Calculated properties

N8 Si3 Zr3 in R3; PBEsol; electron effective mass: 1.05 electron masses
Nb1 S3 Se1 W1 in P3m1; GFN1-xTB (tight binding) (remark: without LO-TO splitting); highest zone-center phonon: 407 cm⁻¹
Al3 Ga1 In2 N6 in P31c; HSE06 (remark: doubtful: it includes the strain energy of another functional's geometry); energy relative to the P31m order with 67% unlike pairs: 9.477 meV/atom
zinc-blende ZnS in F-43m, -1% biaxial strain in the (111) plane; PBEsol; energy relative to the unstrained cell: 2.059 meV/atom; mean in-plane stress, positive in tension: -1.649 GPa
Hf1 Pt1 Se4 in P-3m1; PBE+D3(BJ); volume: 22 Å³ per atom
Cu1 In1 S2 in R-3m; r2SCAN; volume: 18 Å³ per atom; vs measured: Cu1 In1 S2 (I-42d): volume 21.20 Å³/atom (diffraction)
Pb2Ga2Te5 in P-3m1; PET-OMat-S (machine-learned potential) (remark: doubtful: it includes the strain energy of another functional's geometry); formation energy: -0.2 eV per atom
Au2In3Sb in R3m, +2% biaxial strain in the (0001) plane, other dimensions held; PBEsol; density of states within about 0.2 eV of the Fermi level: 0.384 states/eV per atom; mean in-plane stress, positive in tension: 2.882 GPa
C6 Hf2 Nb1 Ta3 in Cm; RPBE (remark: doubtful: it includes the strain energy of another functional's geometry); formation energy: -0.8 eV per atom
Ti2HfCN2 in Immm, at 12 GPa; PBE; lattice constant a: 3.053 Å; lattice constant b: 4.368 Å; lattice constant c: 9.137 Å; density: 8.566 g/cm³; mean distance to the nearest neighbour: 2.148 Å; shortest distance from Ti to its first shell of neighbours: 2.137 Å
KBiRu2O6 in Imm2, -4.5% uniaxial strain along [001], other dimensions held; rSCAN; magnetic moment: 0.4 μB per atom
BaAlPb in P-6m2; PBEsol (remark: without LO-TO splitting); highest zone-center phonon: 276 cm⁻¹